{"formula": "Mn3N", "sg": "P6322, hexagonal", "xc": "PBEsol+SOC", "remark": "not the ground state", "calculated band gap [eV]": 0.0}
{"formula": "SnSiS2Se2", "sg": "C2", "xc": "PET-OMAD-S (machine-learned potential)", "remark": "without LO-TO splitting", "ω_max(Γ) [cm-1]": 518}
{"formula": "zirconium monosilicide", "sg": "Fm-3m, cubic", "xc": "LAK", "remark": "doubtful: it includes the strain energy of another functional's geometry", "formation energy per atom [eV/atom]": -0.7, "expt.": "ZrSi (FeB type, Pnma): formation enthalpy -37 kcal/mol (298 K)"}
{"formula": "InNb6Ti", "sg": "Pm-3, cubic", "xc": "PBEsol", "remark": "without LO-TO splitting", "ω_max(Γ) [cm-1]": 249}
{"formula": "Ge3NbSiTi", "sg": "C2, monoclinic", "xc": "PBEsol", "room-temperature resistivity [micro-ohm cm]": 16}
{"formula": "Hg2MgTe5Zn2", "sg": "I-4m2, tetragonal", "xc": "HSE06", "calculated band gap [eV]": 1.1}
{"formula": "As2CsHg2Rb", "sg": "P-3m1, trigonal", "xc": "SevenNet-l3i5 (machine-learned potential)", "bulk modulus B [GPa]": 23}
{"formula": "GeSi3", "sg": "P2/m, monoclinic", "case": "-1.5% biaxial strain in the (010) plane", "xc": "GFN1-xTB (tight binding)", "remark": "without LO-TO splitting", "ω_max(Γ) [cm-1]": 459, "expt.": "Si0.75Ge0.25 (diamond-type random alloy, Fd-3m): highest zone-centre phonon 502 cm⁻¹ (film, 300 K, Raman scattering)"}
{"formula": "CdPb4Te5", "sg": "I4/m, tetragonal", "xc": "PBEsol", "remark": "without LO-TO splitting", "ω_max(Γ) [cm-1]": 108}
{"formula": "gallium monoxide", "sg": "Immm, orthorhombic", "xc": "r2SCAN", "length of lattice vector a [Å]": 3.310, "lattice parameter b [Å]": 3.949, "lattice constant c [Å]": 8.243, "density [g/cm³]": 5.285, "average distance from each atom to its closest neighbor [Å]": 1.955, "shortest O–X distance (X in the first shell) [Å]": 1.955}
{"formula": "ClF2Li", "sg": "C2/m, monoclinic", "xc": "r2SCAN0", "calculated minimum direct band gap [eV]": 4.793}
{"formula": "Nb3Sc4Se", "sg": "Cmmm, orthorhombic", "xc": "OFR2", "average DOS within approximately ±0.2 eV of the Fermi level [states/eV per atom]": 0.972}
{"formula": "CaPb2S3SrTe", "sg": "Pm, monoclinic", "xc": "HSE06", "formation energy per atom [eV/atom]": -1.3}
{"formula": "Sc3InGa2N6", "sg": "P3m1", "xc": "BLYP", "remark": "doubtful: it includes the strain energy of another functional's geometry", "formation energy per atom [eV/atom]": -1.0}
{"formula": "PbHgSn2Se4", "sg": "C2/m", "xc": "PET-MAD-S 1.6 (machine-learned potential)", "atomic volume [Å^3/atom]": 27}
{"formula": "Al2As5Ga2In", "sg": "Imm2, orthorhombic", "xc": "r2SCAN", "electron band mass [m0]": 0.08}
{"formula": "BePbSb2", "sg": "I-42d, tetragonal", "xc": "HSE06", "average DOS within approximately ±0.4 eV of the Fermi level [states/eV per atom]": 0.074}
{"formula": "BaCCdF2O3", "sg": "P63/m, hexagonal", "xc": "PBEsol", "min. optical phonon freq. at Γ (imag. as negative) [cm-1]": 53.18, "ε∞ (isotropic average)": 3.101, "direction-averaged n(0)": 1.761, "optical birefringence (extraordinary minus ordinary)": -0.123}
{"formula": "Al3In2P5", "sg": "I-4m2, tetragonal", "xc": "LDA", "formation energy per atom [eV/atom]": -0.4}
{"formula": "TiSi2C3", "sg": "P3m1", "xc": "TM", "hole effective mass (harmonic mean over directions) [m0]": 0.768}
{"formula": "PtV8", "sg": "I4/mmm, tetragonal", "xc": "AM05", "average DOS within approximately ±0.2 eV of the Fermi level [states/eV per atom]": 1.033}
{"formula": "zinc-blende beryllium telluride", "case": "+0.5% uniaxial strain along [001]", "xc": "DD-RSH-CAM", "calculated band gap [eV]": 2.9, "expt.": "unstrained BeTe (F-43m): band gap 2.8 eV (indirect)"}
{"formula": "magnesium orthovanadate", "sg": "Cmce, orthorhombic", "xc": "HSE06", "calculated minimum direct band gap [eV]": 4.975, "expt.": "optical gap 3.85 eV (fundamental absorption boundary, optical absorption)"}
{"formula": "Ru3SnTi2", "sg": "P-3m1, trigonal", "xc": "PBEsol", "remark": "without LO-TO splitting", "ω_max(Γ) [cm-1]": 264}